crystal & symmetry & case & theory & remark & result & experiment \\
\hline
AlN$_2$Sc & P3m1 & - & PET-OMat-S+D3(BJ) (machine-learned potential) & - & energy of formation -1.6 eV per atom & - \\
CLi$_6$Se & P$\bar{6}$m2 & - & MACE-MPA-0 (machine-learned potential) & - & volume 13 Å³ per atom & - \\
MgCu2S2 & P-4m2 & - & GGA-PBE & - & energy of formation -0.6 eV per atom & - \\
PtInSn & F-43m & +3.6% uniaxial strain along [001], other dimensions held & PET-MAD-S 1.6 (machine-learned potential) & - & energy relative to the unstrained cell 9.983 meV/atom; uniaxial stress, positive in tension 3.920 GPa & - \\
Be$_3$O$_4$V & Pm$\bar{3}$m & - & r²SCAN & - & energy of formation -2.1 eV per atom & - \\
GaInO$_3$ & R3c & - & GGA-PBE & - & density 6.733 g/cm³; mean distance to the nearest neighbour 1.998 Å; lattice constant a 5.324 Å; lattice constant c 14.02 Å; mean distance from the In site to its 6 nearest neighbours 2.205 Å & - \\
S$_4$SeTe$_3$Zr$_4$ & R3m & - & PET-MAD-S 1.6 (machine-learned potential) & - & volume 28 Å³ per atom & - \\
CdF$_2$H$_2$Zn & Cmmm & external pressure of 5 GPa & GGA-PBE & - & theoretical smallest direct gap 1.170 eV & - \\
O$_5$RbV$_2$ & Pmmn & - & SevenNet-l3i5 (machine-learned potential) & - & lowest optical phonon at the zone centre (negative if imaginary) -404.5 cm⁻¹ & - \\
Al$_2$Co & P$\bar{3}$m1 & - & GGA-PBEsol & - & theoretical band gap 0.0 eV & - \\
RhTmV & Pnma & - & GGA-PBE & - & lattice constant a 6.896 Å; lattice constant b 4.284 Å; lattice constant c 7.591 Å & - \\
BaHf$_2$O$_6$Sr & Imm2 & - & GGA-PBE & doubtful & hole mass (harmonic mean over directions) 2.172 m_e & - \\
IrO$_6$Sr$_2$Ti & P4/mmm & - & r²SCAN & - & density of states within about 0.2 eV of the Fermi level 0.370 states/eV per atom & - \\
AlAs$_5$Ga$_4$ & I$\bar{4}$m2 & - & LDA & - & energy of formation -0.4 eV per atom & - \\
As$_2$MnO$_6$ & P$\bar{3}$1m & -0.8% [11$\bar{2}$0] uniaxial strain & GGA-PBE & - & largest spin moment on one atom 4.519 μB; energy relative to the unstrained cell 0.596 meV/atom; uniaxial stress, positive in tension -2.007 GPa & - \\
chalcopyrite copper gallium diselenide & - & +1% [001] uniaxial strain & PET-OMAD-S+D3(BJ) (machine-learned potential) & - & volume 21 Å³ per atom & unstrained CuGaSe2 (I-42d): volume 21.76 Å³/atom (293 K, diffraction) \\